Calculated properties

r2SCAN meta-GGA predicts that Ag₃AuS₂ in #166 has an average volume per atom of 25.4 Å3/atom. Experimentally, Ag3AuS2 (P4132) has a volume of 19.13 Å³/atom (diffraction).